trigonal TaSi3C4 (No. 156), neutral V_Ta defect, periodic cell with 32 atoms; r²SCAN (remark: doubtful); density of states within about 0.4 eV of the Fermi level: 0.147 states/eV per atom
rhombohedral ordered Mg0.5Cd0.5SnO3 (No. 146), neutral V_Mg defect, periodic cell with 40 atoms; PBE; net spin moment of the cell: 2 μB; largest spin moment on one atom: 0.136 μB
monoclinic ordered GaTe0.25Se0.75 (No. 8); PBE+D3; hole mass (harmonic mean over directions): 0.240 m_e
orthorhombic ordered Sn0.5Ge0.5Se (No. 26), ultrathin sheet, N = 3 layers; LDA; computed smallest direct gap: 0.590 eV
monoclinic Ge3SSeTe (No. 8), Sb_Se defect, 1-in-4 replacement; r2SCAN+rVV10 (remark: doubtful: it includes the strain energy of another functional's geometry); substitution energy: 1.06 eV
rhombohedral SrCu2Ga (11-20) surface (No. 166), 4.2 Å thick film; PBE+D4; density of states within about 0.2 eV of the Fermi level: 0.833 states/eV per atom
monoclinic ordered WSe0.25Te1.75 (No. 6); rev-vdW-DF2; lattice constant a: 6.070 Å; lattice constant b: 3.506 Å; lattice constant c: 14.03 Å
orthorhombic ordered Mo0.5W0.5Si2 (No. 65); LDA (remark: doubtful: it includes the strain energy of another functional's geometry); energy of formation: -0.50 eV per atom
δ-GaSe (No. 186), ultrathin sheet, N = 4 layers; GLLB-SC; hole mass (harmonic mean over directions): 3.163 m_e
tetragonal Hf2CN (110) surface (No. 123), 9.1 Å thick film; LDA (remark: doubtful: it includes the strain energy of another functional's geometry); surface energy: 1.92 J/m²
trigonal MnCo2 (0001) surface (No. 164), 17.9 Å thick film; LDA (remark: doubtful); density of states at the Fermi level: 1.632 states/eV per atom
rhombohedral HgInAlO4 (11-20) surface (No. 160), 8.4 Å thick film; PBE; mean distance to the nearest neighbour: 1.933 Å; distance between the film's outermost nuclei: 8.322 Å; shortest distance between two atoms: 1.748 Å
cubic NdB6 (No. 221); SevenNet-l3i5 (machine-learned potential); volume: 10.1 Å³ per atom [measured: volume = 10.05 Å³/atom (diffraction)]
monoclinic W2NbS4Se2 (No. 8); PBE+D3(BJ); lattice constant a: 12.27 Å; lattice constant b: 3.256 Å; lattice constant c: 9.605 Å; density: 7.435 g/cm³; mean distance to the nearest neighbour: 2.443 Å; β of the conventional cell: 119.6 °
tetragonal ordered Mg0.5Cd0.5SiAs2 (No. 82); PBEsol; density: 4.358 g/cm³; mean distance to the nearest neighbour: 2.425 Å; lattice constant a: 5.895 Å; lattice constant c: 10.80 Å; mean distance from Mg to its 4 nearest neighbours: 2.602 Å; mean distance from Cd to its 4 nearest neighbours: 2.635 Å
natrite (Na2CO3); PBEsol; energy of formation: -1.78 eV per atom [measured: formation enthalpy = -1131 kJ/mol, or -1.954 eV/atom (298 K)]